First-principles data

Calculations on MgAu2SiSeTe3 (P1) with DFT (PBEsol) yield a volume of 27.9 Å³ per atom. Calculations on NiRh (I4_1/amd) with DFT (r2SCAN) yield a formation energy per atom of 0.04 eV/atom. Calculations on IrSr3O6 (Fm-3m) with TPSS yield a net magnetization of 0.29 μB/atom. With MACE-MPA-0 (machine-learned potential), we obtain for Ta4VMo (Amm2) an isotropic shear modulus μ (Hill approximation) of 60.22 GPa, an aggregate Young's modulus Y (VRH) of 165.4 GPa, a νH of 0.373, a polycrystalline longitudinal elastic wave velocity vl of 4.580 km/s, a transverse sound velocity vt of the polycrystalline aggregate of 2.059 km/s and a Debye temperature (elastic) of 269.1 K. Calculations on FeAgO2 (P6_3/mmc) (up-down-up-down spin configuration) with WC yield a net magnetization of 0.00 μB/atom. Calculations on C14H14N4O6 (P-1) (+3% [100] uniaxial strain, lateral dimensions fixed) with PBEsol+D3(BJ) yield a calculated band gap Eg of 1.84 eV. With vdW-DF-cx, we obtain for InGa3BBi5 (R3m) a density of states N(E) averaged over approximately EF ± 0.2 eV of 0.151 states/eV per atom. With DD-r2SCANH, we obtain for C4H8N2O2Se (P-1) ((010)-plane biaxial strain: +0.5%) a calculated band gap Eg of 4.89 eV. Calculations on SnSbSe (Pnna) with r2SCAN+rVV10 yield a formation energy per atom of -0.20 eV/atom. With BEEF-vdW, we obtain for Zn2CuPdBa4 (P-6m2) a density of states N(E) averaged over approximately EF ± 0.2 eV of 0.904 states/eV per atom. Calculations on Ag10AlCd (C2/m) (-0.75% biaxial strain in the (010) plane) with PET-OMAD-S (machine-learned potential) yield a volume of 16.6 Å³ per atom. Calculations on VSnS2Se2 (P-3m1) with hybrid DFT (HSE06) yield a net magnetization of 0.17 μB/atom. With rVV10, we obtain for pyrite-type PdSe2 a B0 of 83 GPa. With hybrid DFT (HSE06), we obtain for Ta3Zr (Fm-3m) a volume of 19.1 Å³ per atom. Calculations on C13H10N4O5 (C2) ((010)-plane biaxial strain: +1.5%) with rVV10 (remark: doubtful) yield an effective mass of electrons of 3.92 m_0. With DFT (r2SCAN), we obtain for InKTe (Cmcm) a volume of 36.9 Å³ per atom. With r2SCAN+rVV10, we obtain for WSnS2Se2 (P-3m1) a formation energy per atom of -0.41 eV/atom. Calculations on Cr3HfN2 (P4mm) with DFT (r2SCAN) (remark: doubtful) yield a C13 of 29.31 GPa, a C33 of 341.0 GPa, a C44 of 127.3 GPa, a maximum spin magnetic moment on a single atom of 2.656 μ_B, a νH of 0.106 and a polycrystalline longitudinal elastic wave velocity vl of 6.167 km/s. Calculations on AlGa3Au2Ca2 (Cm) with DFT (r2SCAN) yield a shortest Au–X distance (X in the first shell) of 2.641 angstrom and a maximum first-shell bond length around gold of 3.128 angstrom. Calculations on Bi4Sc2Ba3 (C2/m) ((100)-plane biaxial strain: -0.75%) with evGW0@r2SCAN (remark: doubtful: the step to a band edge, which was taken from another method's bands, may not hold here) yield a calculated lowest direct band-gap energy E_dir of 1.163 eV. With rev-vdW-DF2, we obtain for AlGaSe3 (Cmc2_1) (+2.4% equibiaxial strain in (010), other strain components zero) an effective mass of electrons of 0.12 m_0. Calculations on NbZr2Hf3N6 (P3m1) with hybrid DFT (HSE06) yield a volume of 11.5 Å³ per atom. With DFT (PBEsol), we obtain for MnPtFe6 (P-6m2) (remark: doubtful) a density of states N(E) averaged over approximately EF ± 0.2 eV of 1.065 states/eV per atom, a degree of spin polarisation around EF of 19.07 %, an isotropic shear modulus μ (Hill approximation) of 155.8 GPa, an aggregate Young's modulus Y (VRH) of 381.3 GPa, a C11 of 446.2 GPa and a C12 of 153.6 GPa. With rVV10, we obtain for LuTaS4 (P2/m) a B0 of 39 GPa. With hybrid DFT (HSE06), we obtain for Al5N3As2 (R3m) a calculated band gap Eg of 0.00 eV. With OFR2, we obtain for NiCo4Fe4Re (P4mm) (remark: doubtful: it includes the strain energy of another functional's geometry) a formation energy per atom of -0.01 eV/atom. With DFT (LDA), we obtain for HfSSe (Pm) a calculated band gap Eg of 0.33 eV. Calculations on Pt3Mn (P4/mmm) with rSCAN (remark: not the ground state) yield a net magnetization of 1.12 μB/atom. In the lab, Pt3Mn (Pm-3m) shows a net moment of 1.01 μB/atom (give or take 0.08, on a bulk sample). With DFT (r2SCAN), we obtain for Ga4Au2YCa (Amm2) a density of states N(E) averaged over approximately EF ± 0.2 eV of 0.221 states/eV per atom. With LDA (VWN), we obtain for TbPtBi (F-43m) (on the lattice of TbPtSb) a density of states N(E) averaged over approximately EF ± 0.2 eV of 3.667 states/eV per atom, a Fermi velocity averaged over the Fermi surface of 0.275 10⁵ m/s, a degree of spin polarisation around EF of -98.35 % and a maximum spin magnetic moment on a single atom of 5.891 μ_B. With DFT (PBEsol), we obtain for SnCoO3 (R-3) (-1% [0001] uniaxial strain) a density of states N(E) averaged over approximately EF ± 0.2 eV of 0.734 states/eV per atom, a degree of spin polarisation around EF of -99.28 %, a maximum spin magnetic moment on a single atom of 2.571 μ_B, a strain-induced change in total energy of 0.386 meV/atom and a uniaxial stress σ (positive in tension) of -1.321 GPa. With HSE06+D3(BJ), we obtain for C2H6N4Se2 (P2_1/c) (+1.5% equibiaxial strain in (001), other strain components zero) a calculated lowest direct band-gap energy E_dir of 2.153 eV, a reciprocal of the direction-averaged inverse hole effective mass of 1.315 m_0, a strain-induced change in total energy of 0.611 meV/atom and an average in-plane stress (tensile positive) of 0.535 GPa.